Computed values

defect chalcopyrite MnGa2Se4, -3.6% (001) biaxial strain by v2-sregTM => max. atomic spin moment ms 4.280 μ_B; vs measured: unstrained MnGa2Se4 (I-4): ordered moment 4.8 μB (for Mn, neutron powder diffraction at 4.2 and 3 K)
Cd3Mn3Se4Te2 [P3m1, trigonal] by HLE17 (remark: not the ground state) => max. atomic spin moment ms 4.556 μ_B
NiSiO3 [R-3, rhombohedral], [0001] axis strained by -2.25%, remaining dimensions unchanged by PBEsol+U+SOC => max. atomic spin moment ms 1.751 μ_B, maximum magnitude of the site-projected orbital moment 0.170 μ_B
V2SiO5 [I41/amd, tetragonal], ε_[001] = -3%, uniaxial by DFT-HSE06 => max. atomic spin moment ms 1.881 μ_B
stannite Ag2CoSnS4, -1.6% (100) biaxial strain by PBEsol+SOC => max. atomic spin moment ms 2.173 μ_B, maximum magnitude of the site-projected orbital moment 0.209 μ_B
MnS2 [R-3m, rhombohedral] by rMS-RPBEl => max. atomic spin moment ms 3.029 μ_B; vs measured: MnS2 (Pa-3): ordered moment 5 μB (for Mn, 4.2 K)
MnAl2Te4 [I-42m], +3.38% shear strain between [001] and [110] by mTASK => max. atomic spin moment ms 4.588 μ_B
DyAg3Ga2 [P6/mmm], on the lattice of DyCu3Ga2 by DFT-PBEsol => max. atomic spin moment ms 4.612 μ_B
MnPtO3 [R-3, rhombohedral] by vdW-DF2 => max. atomic spin moment ms 4.337 μ_B
α-BiFeO3, -1% (10-10) biaxial strain by DFT (LDA) => max. atomic spin moment ms 3.829 μ_B; vs measured: unstrained BiFeO3 (perovskite, R3c): ordered moment 3.7 μB (for Fe, neutron diffraction)
RuAg3 [P-6m2, hexagonal], lattice fixed to that of RuRh3 by WC (remark: doubtful) => max. atomic spin moment ms 0.368 μ_B
Sc6CoO12 [R-3] by DFT-HSE06 (remark: doubtful: the run may have ended in a false, metastable or unconverged electronic or spin state) => max. atomic spin moment ms 1.673 μ_B
FeAs2O [Pmc21, orthorhombic], ε_[100] = -2.4%, uniaxial by HSE06+D3(BJ) => max. atomic spin moment ms 3.504 μ_B
CaMnF6 [R-3m] by LDA+U => max. atomic spin moment ms 2.868 μ_B
NaLaVO4 [P4/nmm, tetragonal], [001] axis strained by -2.25%, remaining dimensions unchanged by HSE12 (remark: not the ground state) => max. atomic spin moment ms 0.770 μ_B, total energy per atom referenced to zero strain 3.390 meV/atom, tension-positive uniaxial stress -3.927 GPa
NiO [R-3m, rhombohedral], ε_[1-100] = -3%, uniaxial by r2SCANh => max. atomic spin moment ms 1.668 μ_B, total energy per atom referenced to zero strain 6.859 meV/atom, tension-positive uniaxial stress -8.023 GPa; vs measured: unstrained NiO (rhombohedral, R-3m): ordered moment 2 μB (for Ni, neutron diffraction)
NiPtF6 [R-3, rhombohedral], (10-10) biaxial strain, ε∥ = +1.5%, ε⊥ = 0 by DFT-r2SCAN => max. atomic spin moment ms 1.738 μ_B, total energy per atom referenced to zero strain 2.211 meV/atom, average of the two in-plane principal stresses (tension taken as positive) 1.920 GPa
BaMn2Bi2 [I4/mmm, tetragonal], at p = 1.5 GPa by DFT-r2SCAN => max. atomic spin moment ms 4.337 μ_B; vs measured: BaMn2Bi2 (I4/mmm): ordered moment 3.83 μB (for Mn, at 4 K, by neutron diffraction, on a single crystal)
NiC2N2SeS [Cm], +1.5% uniaxial strain along [010] by HISS => max. atomic spin moment ms 1.627 μ_B
PbMn2O6 [P-31m, trigonal] by DFT-r2SCAN (remark: not the ground state) => max. atomic spin moment ms 2.589 μ_B
gamma-Ni2SiO4, (111) biaxial strain, ε∥ = +3%, ε⊥ = 0 by DFT-PBEsol => max. atomic spin moment ms 1.585 μ_B, total energy per atom referenced to zero strain 24.07 meV/atom, average of the two in-plane principal stresses (tension taken as positive) 13.06 GPa; vs measured: Ni2SiO4 (Pnma): ordered moment 2.08 μB (for Ni, the larger of two sites' moments, at 2 K, by neutron diffraction, on a powder)
Li2CrOF5 [Cm, monoclinic] by revPBE0 => max. atomic spin moment ms 1.066 μ_B
GdScO2 [R-3m, rhombohedral] by DFT-HSE06 => max. atomic spin moment ms 6.890 μ_B
NiZrF6 [R-3, rhombohedral] by DFT-HSE06 => max. atomic spin moment ms 1.823 μ_B
SrVF6 [R-3m, rhombohedral] by DFT-r2SCAN => max. atomic spin moment ms 0.841 μ_B
Cs2VF4 [I4/mmm, tetragonal] by DFT-PBEsol => max. atomic spin moment ms 2.319 μ_B
Mg2V3O8 [P63mc, hexagonal], lattice fixed to that of Mg2Mo3O8 by DFT-HSE06 => max. atomic spin moment ms 0.857 μ_B
LiFeF4 [Cmmm, orthorhombic], ε_[100] = -0.8%, uniaxial by r2SCANh => max. atomic spin moment ms 4.187 μ_B, total energy per atom referenced to zero strain 0.394 meV/atom, tension-positive uniaxial stress -1.504 GPa
CdNiC2O6 [R-3], +1% biaxial strain in the (0001) plane by TASK => max. atomic spin moment ms 1.744 μ_B
ilmenite-type MnNiO3, -3% (0001) biaxial strain by r2SCAN+SOC => max. atomic spin moment ms 2.676 μ_B, maximum magnitude of the site-projected orbital moment 0.072 μ_B; vs measured: unstrained MnNiO3 (R-3): ordered moment 2.2 μB (for Mn, neutron diffraction)
CuNbVO6 [P1, triclinic] by PBEsol+SOC => max. atomic spin moment ms 0.554 μ_B, maximum magnitude of the site-projected orbital moment 0.039 μ_B
VInSbF6 [P3, trigonal], -1% (0001) biaxial strain by DFT-HSE06 => max. atomic spin moment ms 2.694 μ_B